crystal, space group, functional, calculated band gap E_g [eV], experiment
InCr₃Te₃, P6₃/m, r²SCAN, 0.46, -
Y₃Te₄, C2/m, r2SCAN+rVV10, 0.00, -
Cs₂Pd₂ThTe₄, C2/m, HSE06, 0.00, -
CeAgPa2O8, F222, HSE06, 1.87, -
Fe₁₄RuIr, Cmmm, r²SCAN, 0.00, -
Ba₅HfN₄F₂, Amm2, HSE06, 1.75, -
Ti3CN2, Immm, HSE06, 0.00, -
Fe₂Rh₃, P-3m1, r²SCAN, 0.00, -
VFeSi, Pnma, r²SCAN, 0.00, -
Y2MgCoO6, R-3, HSE06, 2.70, -
Ca₂ScPuO₆, P2₁/c, HSE06, 3.12, -
NaBa₂Cu₃O₆, Fmmm, HSE06, 2.04, -
Rb4AuI2Br, P2/m, HSE06, 3.94, -
MgCd₂Se₂S, Cmc2₁, HSE06, 2.46, -
Na₃Mn₂ZrSe₆, C2/m, HSE06, 0.00, -
LaRhC₂, Cc, r²SCAN, 0.00, -
zirconium(I) fluoride (ZrF), R-3m, HSE06, 0.00, -
cupric hydrogen phosphate (CuHPO₄), R-3, r2SCAN+U, 2.47, -
Zn₂TaN₃, Cmc2₁, GW (G0W0@r2SCAN), 3.64, "Zn2TaN3 (alloy, P63mc): band gap = 2.4 eV (film, UV-Vis absorption)"
beta-nickel diarsenate, -, GW (G0W0@r2SCAN), 4.38, -
C₈H₉BCuF₆N₄, P4/nbm, r2SCAN+rVV10, 1.46, -
Rb₃(AsF₆)Cl₂, C2/m, HSE06, 4.96, -
CaCo₂GeC, Cmcm, r²SCAN, 0.00, -
K₂LiCuH₄, Fddd, HSE06, 3.13, -